## intermetallic TaMo₂ (I4/mmm)
r2SCAN meta-GGA results
bulk modulus: 253 GPa

## Cd₅ZnO₆ (cadmium zinc oxide) (C2/m)
HSE06 hybrid DFT results
calculated band gap: 1.02 eV
lab value: Cd5ZnO6 (alloy, Fm-3m): band gap 1.09 eV (film, ARPES)

## TlTcO3 (Pm-3m)
r2SCAN meta-GGA results
formation energy: -1.28 eV/atom

## Cu₂ZnGeTe₄ (I4̄2m)
r²SCAN+rVV10 results
volume: 26.8 Å³/atom

## (121)-oriented Ag₄Cu₄Al₈Te₁₅Se surface (P1)
r2SCAN meta-GGA results
surface energy: 0.39 J/m2

## Mg5VO6 (C2/m), start: r²SCAN
G0W0@r²SCAN results
band gap by G0W0 from r2SCAN: 3.86 eV
least direct gap within one spin by G0W0 from r2SCAN: 3.93 eV
splitting of the conduction edge between the spins by G0W0 from r2SCAN: 0.00 eV
splitting of the valence edge between the spins by G0W0 from r2SCAN: 0.00 eV

## intermetallic Mn₃Co₃Ga₂ (R3m)
r2SCAN meta-GGA results
mean surface energy of the equilibrium shape: 2.10 J/m²
flatness of the equilibrium shape: 1
elongation of the equilibrium shape: 1
sphericity of the equilibrium shape: 0.96
formation energy of a 5 nm particle: -0.057 eV per atom

## Sr2LaSbO6 (P21/c), temperature: 1600
PET-MAD, by classical dynamics results
mean linear thermal expansion from 300 K to 1600 K in dynamics under a universal potential: 10.7 10⁻⁶/K

## Ba₄HfTi₃O₁₂ (barium hafnium titanium oxide) (I4mm)
HSE06 hybrid DFT results
volume: 13.2 Å³/atom

## intermetallic Tm₂Mg₃Ru (P4/mmm), neutral thulium vacancy
r2SCAN meta-GGA results
remark: 4f moments left out
change of the net moment by a vacancy: 0.00 μB

## AgBe₂AlTe₄ (silver beryllium aluminum telluride) (I4̄)
r²SCAN+rVV10 results
calculated band gap: 1.96 eV

## Ga₂Al₄O₉ (gallium aluminum oxide) (P3̄c1), magnesium interstitial defect
r²SCAN, against HSE06's band edges results
defect's donor level, below the conduction-band bottom: 1.41 eV
defect's deepest level, from the nearer band edge: 1.41 eV

## AlMo₄S₈ (aluminum molybdenum sulfide) (F4̄3m)
r2SCAN meta-GGA results
remark: the magnetic order is undecided
magnetic moment: 0.08 μB/atom

## chalcopyrite CuGaTe₂, compare: mixture
RPBE results
volume in RPBE: 29.36 Å³ per atom
formation energy in RPBE: -0.294 eV per atom
lab value: formation enthalpy -168.2 kJ/mol

## BaSrAuSi₃ (barium strontium gold silicide) (Fmmm)
r2SCAN meta-GGA results
volume: 25.0 Å³/atom

## Fe5O7 (Cm)
r²SCAN+U results
density: 5.54 g/cm³
energy above competing phases: 126 meV/atom

## ZnAlAsSe (R3m)
r²SCAN+rVV10 results
formation energy: -0.72 eV/atom

## NaIn₅Te₈ (sodium indium telluride) (P4̄2m)
r²SCAN+rVV10 results
density: 5.21 g/cm³
cohesive energy: 2.95 eV/atom

## (101̄1)-oriented CsSbTe₂ surface (R3̄m)
r²SCAN+rVV10 results
surface energy: 0.25 J/m2

## Ag₈MnAl₇Te₁₆ (silver manganese aluminum telluride) (I4̄)
HSEsol results
largest atomic moment: 4.37 μB
magnetisation: 0.05 T

## intermetallic LiLaAl (Imma)
r²SCAN, from the Fermi surface results
mean plasma frequency: 3.69 eV

## alpha-SnO
r²SCAN+rVV10 results
density: 6.49 g/cm³
cohesive energy: 4.54 eV/atom
lab value: density 6.45 g/cm³ (tP4), cohesive energy 4.3 eV per atom (heat of atomization of crystalline solid)

## 8-MnP₄, platinum replacing manganese
a hydrogen-like model (on r²SCAN's band mass) results
remark: a hydrogen-like estimate
defect's acceptor level, above the valence-band top: 0.05 eV

## LaGeSbO₆ (P312)
r2SCAN meta-GGA results
formation energy: -2.36 eV/atom

## TaMo₂O₈ (tantalum molybdenum oxide) (Cm)
r²SCAN+U results
volume: 16.1 Å³/atom

## YNi6Ge4 (R-3m), (01-12) surface
r2SCAN meta-GGA results
surface energy: 1.16 J/m2

## InGaS3 (P61)
HSE06 hybrid DFT results
calculated band gap: 3.21 eV
lab value: band gap 2.73 eV (imaging spectroscopic ellipsometry)

## SrBi2 (P21/m), (10-2) surface
r²SCAN+rVV10 results
surface energy: 0.52 J/m2

## AgCd₂AlO₄ (silver cadmium aluminum oxide) (I4̄2m)
r²SCANh results
magnetic moment: 0.00 μB/atom

## AgAlGeSe₄ (I4̄)
HSE06 hybrid DFT results
calculated band gap: 1.42 eV
lab value: AgAlGeSe4 (phase not stated): band gap 2.02 eV

## Na₂RuONBr₅ (Pnma)
G0W0@r²SCAN (with r²SCAN's spin-orbit coupling added) results
calculated least direct gap by G0W0 with spin-orbit coupling: 3.67 eV
calculated excess of the least direct gap over the band gap by G0W0 with spin-orbit coupling: 0.02 eV

## CsSn₄O₈ (cesium tin oxide) (I4/m)
r2SCAN meta-GGA results
density: 6.39 g/cm³
energy above competing phases: 40 meV/atom
cohesive energy: 4.58 eV/atom
states at Fermi level: 0.09 per eV per atom